- cubic SnSiO4 (F-43m): GGA-PBEsol formation energy -2.04 eV/atom
- orthorhombic ZrTiSi2 (Pmmm): PET-OMAD-S (machine-learned potential) arithmetic mean of the Voigt and Reuss shear moduli 48.95 GPa, VRH Young's modulus 129.8 GPa, ν_VRH 0.326, polycrystalline longitudinal sound velocity 6.074 km s⁻¹, vt (polycrystal) 3.087 km s⁻¹, Debye temperature from elastic constants 410.7 K
- rhombohedral gallium(III) phosphide (R-3m), (10-10) in-plane biaxial strain of -2.4%, no out-of-plane cell relaxation: GGA-PBE hole conductivity effective mass (directional harmonic mean) 0.228 m_0, strain energy 15.20 meV atom⁻¹, direction-averaged in-plane stress σip (positive for tension) -4.905 GPa; vs lab value: unstrained GaP (sphalerite, F-43m): hole mass 0.67 m_e
- hexagonal tin monocarbide (P6_3mc): GGA-PBEsol mean atomic volume 15.9 Å³/atom
- TaNbMo2Se8, nanosheet, in-plane uniaxial ε = +0.75%, ⊥ shortest lattice translation: GGA-PBE in-plane transverse strain -0.155 %
- rhombohedral PdAuAl4 (R-3m), pressure: 2.5 GPa: MACE-MPA-0 (machine-learned potential) mean atomic volume 17.6 Å³/atom
- cubic hafnium mononitride (F-43m): GGA-PBE (remark: without LO-TO splitting) maximum zone-center phonon frequency (no LO-TO splitting) 480 cm-1
- orthorhombic Tm2MnB4 (Ibam): GGA-PBE (remark: 4f levels left out) theoretical gap between occupied and unoccupied bands at the sampled k-points (may overestimate the band gap, reported as 0 below 0.1 eV) 0.00 eV
- cubic potassium metaaluminate: GGA-PBEsol mean atomic volume 16.1 Å³/atom; vs lab value: KAlO2 (Pbca): volume 14.35 Å³/atom (300 K, diffraction)
- cubic HfNiSi (F-43m), pressure: 8 GPa: r²SCAN minimum optical phonon frequency ω_min at the Γ point (imaginary modes negative) 261.4 cm-1
- arsenopyrite iron sulfarsenide, biaxial ε∥ = -2%, (100) plane: PET-OMat-S (machine-learned potential) strain energy 14.82 meV atom⁻¹, direction-averaged in-plane stress σip (positive for tension) -8.494 GPa
- hexagonal GST-225 (P-3m1): PET-OMat-S (machine-learned potential) (remark: doubtful: it includes the strain energy of another functional's geometry) formation energy -0.11 eV/atom; vs lab value: formation enthalpy -96.16 kJ/mol (layered tetradymite-like, 298 K, silver-saturated, extrapolated from 455-505 K, EMF of galvanic cells)
- rhombohedral Hf8C5 (R-3m), biaxial ε∥ = +2%, (0001) plane: SevenNet-0 (machine-learned potential) mean atomic volume 15.6 Å³/atom
- SnGeTe4 (P-3m1): rev-vdW-DF2 formation energy -0.05 eV/atom
- Ba2SrSi6N2O12 (P3), at 12 GPa: r²SCAN relative volume change -11.37 %
- trigonal InGaSe2 (P3m1): PET-MAD-S 1.6+D3(BJ) (machine-learned potential) mean atomic volume 26.7 Å³/atom
- orthorhombic Ta2CoCu (Amm2): PET-OMat-S (machine-learned potential) (remark: doubtful: it relaxed to a cell whose proportions differ from the given one's by over 8%) formation energy 0.01 eV/atom
- G-phase Ti6Co16Si7: GGA-PBE mean atomic volume 11.8 Å³/atom
- rhombohedral AgFeC2O6 (R-3), -3% axial strain in the [0001] direction: LDA+U (remark: not the ground state) theoretical energy band gap 0.76 eV
- orthorhombic LiC (Immm): PBEsol+D3(BJ) theoretical energy band gap 2.84 eV
- GaIn3N4 (Pm), +2% biaxial strain in the (001) plane: GGA-PBE lattice parameter a 5.771 angstrom, unit-cell edge length b 3.553 angstrom, unit-cell parameter c 5.972 angstrom, theoretical density 6.375 g/cm3, average nearest-neighbor distance 2.091 angstrom, minimum first-shell distance around N 1.987 angstrom
- NiBi2Te4, sheet: r²SCAN work function 4.42 eV
- trigonal As2AlB3N6 (P3m1), pressure: 6 GPa: PBE+D3(BJ) relative volume change -10.07 %
- trigonal Hf3CN2 (P-3m1), +2% axial strain in the [0001] direction: optB88-vdW electronic density of states near the Fermi level (within about 0.2 eV) 0.261 states/eV per atom